Computed values

At the DFT-PBEsol level, cadmium monoxide(110) surface [F4̄3m] (9.0 Å thick film) shows an ionization energy of 5.7 eV.
At the LDA+U level, ordered SrZr₀.₅Ti₀.₅O₃(100) surface [I4/m] (11.1 Å thick film) shows an ionization energy of 6.2 eV.
At the DFT-PBE level, ordered Ga₀.₇₅Al₀.₂₅P₀.₇₅As₀.₂₅(112̄0) surface [R3m] (7.8 Å thick film) shows an ionization energy of 5.3 eV.
At the LAK level, RbAgHfTe₃(001) surface [P2₁/m] (10.0 Å thick film) shows an ionization energy of 5.1 eV.
At the DFT-PBEsol level, a freestanding sheet of ordered WTe₀.₂₅S₁.₇₅ (remark: doubtful) shows an ionization energy of 5.6 eV.
According to hybrid DFT (HSE06), a freestanding sheet of ScGe₂SbS₅ [P3m1] (1 monolayer) (remark: doubtful) has an ionization energy of 6.6 eV.
At the optB86b-vdW level, ordered Mg₀.₅Zn₀.₅O(112̄0) surface [P3m1] (6.5 Å thick film) shows an ionization energy of 5.9 eV.
At the PBE+rVV10L level, a freestanding sheet of GaAsP₂Se₆ [R3] (N = 4 layers) (remark: doubtful) shows an ionization energy of 5.0 eV.
At the DFT-PBE level, the (11-20) surface of Cu2GaAlO4 [P-3m1] (7.4 Å film) shows an ionization energy of 4.7 eV.
According to PBE+D3(BJ), As on the Se site (site 5 of 5) in a sheet of Ga₆Se₅S (1/15 substitution) (remark: doubtful) has an ionization energy of 5.3 eV.
At the HSE06@PBE level, a freestanding sheet of Ge₂Bi₃SbTe₈ [Pm] (1 monolayer) shows an ionization energy of 5.3 eV.
According to DFT (LDA), ordered Ga₀.₄Al₀.₆As(112̄0) surface [Cm] (4.0 Å thick film) has an ionization energy of 5.6 eV.
When SnO (P4/nmm) is measured, the ionisation energy is 4.65 eV (film, p-type, measured in air, photoelectron spectroscopy in air). At the DFT (LDA) level, a freestanding sheet of alpha-tin(II) oxide (N = 3 layers) shows an ionization energy of 4.6 eV.
At the DFT-PBE level, ordered CdSe₀.₅Te₀.₅(112̄0) surface [P3m1] (9.1 Å thick film) shows an ionization energy of 5.6 eV.
According to DFT-PBEsol, ordered Mg₀.₅Hg₀.₅Se₀.₅Te₀.₅(112̄0) surface [R3m] (8.9 Å thick film) has an ionization energy of 5.5 eV.
At the LAK level, MgLiP(101̄0) surface [P6̄2m] (22.7 Å thick film) shows an ionization energy of 4.0 eV.
According to HSE06@PBE, Ge₂Si(001) surface [C2/c] (hydrogen-terminated film, 9.7 Å thick) has an ionization energy of 4.9 eV.
According to vdW-DF-C09, a freestanding sheet of CdI2-type platinic oxide (1 monolayer) has an ionization energy of 7.2 eV.
At the PBE+D4 level, a freestanding sheet of HAlO₂ shows an ionization energy of 5.7 eV.
At the HSE06@PBE level, ordered In₀.₅Al₀.₅N(112̄0) surface [P3m1] (8.3 Å thick film) shows an ionization energy of 6.1 eV.
When GeS0.5Se0.5 (alloy, Pnma) is measured, the ionisation energy is 5.6 eV (XPS). At the rev-vdW-DF2 level, a freestanding sheet of ordered GeS₀.₅Se₀.₅ [Pmc2₁] (N = 2 layers) (remark: doubtful) shows an ionization energy of 4.8 eV.
At the DFT-PBE level, magnesium monosulfide(101̄0) surface [P6₃mc] (10.5 Å thick film) shows an ionization energy of 4.3 eV.
At the DFT-PBEsol level, β-potassium bismuth disulfide(112̄0) surface (12.3 Å thick film) shows an ionization energy of 4.5 eV.
At the MS2 level, a sheet of GeHfO3 shows an ionization energy of 6.0 eV.